r²SCAN predicts that Pd$_2$CuSn$_2$ [#164] has a V/N of 18.4 Å3/atom.
rev-vdW-DF2 gives ThSi2-type yttrium disilicide (+0.5% biaxial strain parallel to (001)) a V/N of 19.1 Å3/atom. Measurements on unstrained YSi2 (P6/mmm) find a volume of 17.71 Å³/atom (diffraction).
PBEsol predicts that CsRbPb$_2$STe$_2$ [#8] (remark: doubtful) has a ⟨ε$_∞$⟩ of 7.029 and an orientationally averaged refractive index in the long-wavelength limit of 2.651.
r²SCAN gives CZSiS [#7] (-1.2% biaxial strain parallel to (100)) a V/N of 17.7 Å3/atom. Measurements on unstrained Cu2ZnSiS4 (Pmn21) find a volume of 18.26 Å³/atom (296 K, diffraction).
GAM gives BaPdSn$_2$ [#166] a V/N of 30.5 Å3/atom.
PBEsol predicts that Sn5SeTe4 [R-3m] (remark: without LO-TO splitting) has a top zone-centre optical mode of 140 cm^-1.
PBEsol gives rock-salt strontium monosulfide [#225] a κ$_l$,avg (300 K) of 12.84 W/(m K) and a Tr(κ$_L$)/3 at room temperature with zero isotopic mass variance of 12.95 W/(m K).
r2SCANh gives YSc$_2$AlN$_4$ [#65] (+1.2% biaxial strain parallel to (010)) a calculated E$_{gap}$ of 1.27 eV.
OFR2 gives Y$_3$PdIn$_2$ [#164] a formation energy of -0.62 eV per atom.
HSE06 predicts that Ti$_2$CuGe [#123] has an average DOS within approximately ±0.2 eV of the Fermi level of 0.675 states/eV per atom and an average band velocity magnitude at E$_F$ of 3.375 10⁵ m/s.
vdW-DF3-opt2 predicts that LiSeS$_7$ [#8] has a calculated E$_{gap}$ of 0.00 eV.
r²SCAN gives Pd$_4$PtAg$_4$ [#139] (uniaxial strain ε = -2% along [001]) a frequency of the lowest Γ-point optical mode (negative values denote imaginary frequencies) of 96.27 cm^-1.
LAK gives LaRuSn [#129] a calculated E$_{gap}$ of 0.00 eV.
PBEsol gives Pb2CdSnTe4 [R3m] a density of 7.712 g/cm³, a mean NN distance of 3.121 Å, a lattice constant a of 4.463 Å, a c lattice constant of 43.30 Å and an average distance from the Te site to its 6 nearest neighbors of 3.147 Å.
PBEsol gives HgCrF$_6$ [#148] a formation energy of -2.06 eV per atom.
LDA gives sodium hydroselenide [#11] a static dielectric constant ε$_0$ of 8.4.
GW (G₀W₀@HSE06) predicts that Ca$_4$TaSbN$_6$ [#5] has a calculated E$_{gap}$ of 2.85 eV.
PBEsol predicts that InAl$_4$Sb$_4$As [#8] has a directionally averaged hole effective mass (harmonic mean) of 0.156 mₑ, a G$_{Hill}$ of 28.54 GPa, a VRH Young's modulus of 72.81 GPa, a Voigt-Reuss-Hill Poisson ratio ν$_{VRH}$ of 0.275 and a Vickers hardness (empirical model) of 4.310 GPa.
HISS+SOC gives LiAg3I4 [I-42m] (+3% biaxial strain in the (001) plane, other dimensions held) a calculated minimum direct band gap of 3.158 eV.
r2SCAN+D3(BJ) gives B$_3$AlSb$_4$ [#6] a V/N of 20.5 Å3/atom.
PET-OMAD-S (machine-learned potential) predicts that Cd4SSeTe2 [Amm2] has a G$_{Hill}$ of 14.23 GPa, a VRH Young's modulus of 38.77 GPa, a maximum zone-centre phonon frequency ω$_{max}$ of the modelled cell of 244.4 cm^-1, a Voigt-Reuss-Hill Poisson ratio ν$_{VRH}$ of 0.362, a polycrystalline longitudinal sound velocity of 3.425 km s⁻¹ and a transverse acoustic velocity v$_T$ in polycrystalline form of 1.591 km s⁻¹.
r²SCAN predicts that CaCu$_2$SiP [#107] has a formation energy of -0.60 eV per atom.
MACE-MPA-0 (machine-learned potential) predicts that Y$_2$LuGaO [#123] (15 GPa) (remark: without LO-TO splitting) has a top zone-centre optical mode of 484 cm^-1.
r²SCAN predicts that Si$_3$GeC$_6$ [#8] has a formation energy of 0.69 eV per atom.